ordered Cd0.5Hg0.5S (P3m1), 4/4 superlattice
functional: mBJ
computed bandgap energy: 1.15 eV

V2CuCS2 (P3m1)
functional: TM
remark: doubtful: the cell isn't fully relaxed
density of states N(E) averaged over approximately E_F ± 0.2 eV: 0.446 states/eV per atom

CrNiF6 (R-3)
functional: LDA
net spin moment: 0.00 μ_B/atom

CuBiS2 (Pnma)
functional: r2SCAN
computed bandgap energy: 0.73 eV
experiment: band gap 1.65 eV (approximate value)

ScHfIr2 (Cmmm)
functional: r2SCAN
lattice constant a: 6.247 Å
lattice parameter b: 6.956 Å
c: 3.128 Å
density: 14.85 g/cm3
mean nearest-neighbour distance: 2.812 Å

Zn2Ge2P3Sb (C2)
functional: PBEsol
computed minimum vertical band gap: 0.631 eV

K3P (P63/mmc), +2.4% biaxial strain in the (0001) plane
functional: TPSS
computed bandgap energy: 0.30 eV

Sr2N2Cl (C2/c)
functional: PET-OMAD-S (machine-learned potential)
remark: without LO-TO splitting
highest-frequency Γ mode without LO–TO splitting: 1291 cm⁻¹

Ag3PS4 (Pmn21), ε_biax = +0.5% in the (100) plane
functional: r2SCAN+D4
computed minimum vertical band gap: 1.596 eV
experiment: unstrained Ag3PS4 (Pmn21): band gap 2.43 eV (powder, diffuse reflectance)

Os2N (P63/mmc)
functional: r2SCAN
formation energy per atom: 0.75 eV/atom

CuSiAsTe (R3m)
functional: SevenNet-0 (machine-learned potential)
remark: without LO-TO splitting
highest-frequency Γ mode without LO–TO splitting: 312 cm⁻¹

Sr2Au2SSeF2 (P4mm)
functional: TPSS
mean atomic volume: 19.4 A^3/atom

stannite Cu2ZnSiTe4 (I-42m), -1.5% [110] uniaxial strain
functional: B3LYP
remark: doubtful: the k-points may have missed a band edge, or a crossing of bands
computed bandgap energy: 1.25 eV
experiment: unstrained Cu2ZnSiTe4 (stannite, I-42m): band gap 1.47 eV (300 K, direct)

AgZn2InO4 (I-42m), -1% [110] uniaxial strain
functional: r2SCAN
minimum optical phonon frequency ω_min at the Γ point (imaginary modes negative): 49.23 cm⁻¹

NiZnTe (P4/nmm)
functional: HISS
minimum optical phonon frequency ω_min at the Γ point (imaginary modes negative): 34.59 cm⁻¹

CuAgAl2Br8 (C2)
functional: r2SCAN
mean clamped-ion dielectric constant: 3.150
orientationally averaged refractive index in the long-wavelength limit: 1.775

Cu2NiSiO4 (P2/m), -0.8% [001] uniaxial strain
functional: MACE-MPA-0 (machine-learned potential)
minimum optical phonon frequency ω_min at the Γ point (imaginary modes negative): 100.4 cm⁻¹

Pt2InZn (Pmmm)
functional: PBEsol
remark: doubtful
mean Fermi speed: 8.645 10⁵ m/s

SrMg (Pmma)
functional: PBEsol
mean atomic volume: 35.2 A^3/atom

Ba2MgAgAu4Zn4 (C2/m)
functional: PBEsol
mean atomic volume: 21.6 A^3/atom

TaVRu2 (P4/mmm), using the ZrVRu2 cell parameters
functional: PBEsol+SOC
net spin moment: 0.37 μ_B/atom

TiV2Sb (P42/mmc)
functional: BEEF-vdW
mean atomic volume: 15.9 A^3/atom

Li3Ba2SrP3 (R32)
functional: PBEsol
mean atomic volume: 23.6 A^3/atom

Ni2AgSb (Fm-3m)
functional: r2SCAN
computed bandgap energy: 0.00 eV